{"formula": "L12 Au₃Pd", "xc": "DFT-r2SCAN", "elastic constant C44 [GPa]": 30.26, "Poisson's ratio (Hill average)": 0.441, "longitudinal speed of sound in a polycrystal [km/s]": 3.295, "transverse speed of sound in a polycrystal [km/s]": 1.068, "elastic Debye temperature [K]": 141.3}
{"formula": "rock salt HfN", "observed": "C44 150 GPa (295 K, neutron scattering), Poisson's ratio 0.25 (cubic), Debye temperature 421 K (B1, calorimetric, computed per mole of metal atoms only, low-temperature specific heat)", "xc": "rev-vdW-DF2", "elastic constant C44 [GPa]": 128.0, "Poisson's ratio (Hill average)": 0.248, "longitudinal speed of sound in a polycrystal [km/s]": 5.995, "transverse speed of sound in a polycrystal [km/s]": 3.471, "elastic Debye temperature [K]": 508.6}
{"formula": "TiW4Ru5", "sg": "P4/mmm", "xc": "PET-OMAD-S (machine-learned potential)", "elastic constant C44 [GPa]": 121.0, "Poisson's ratio (Hill average)": 0.325, "longitudinal speed of sound in a polycrystal [km/s]": 5.448, "transverse speed of sound in a polycrystal [km/s]": 2.776, "elastic Debye temperature [K]": 380.4}
{"formula": "TiCr₃Si₄", "sg": "No. 146", "xc": "MACE-MPA-0 (machine-learned potential)", "elastic constant C44 [GPa]": 85.63}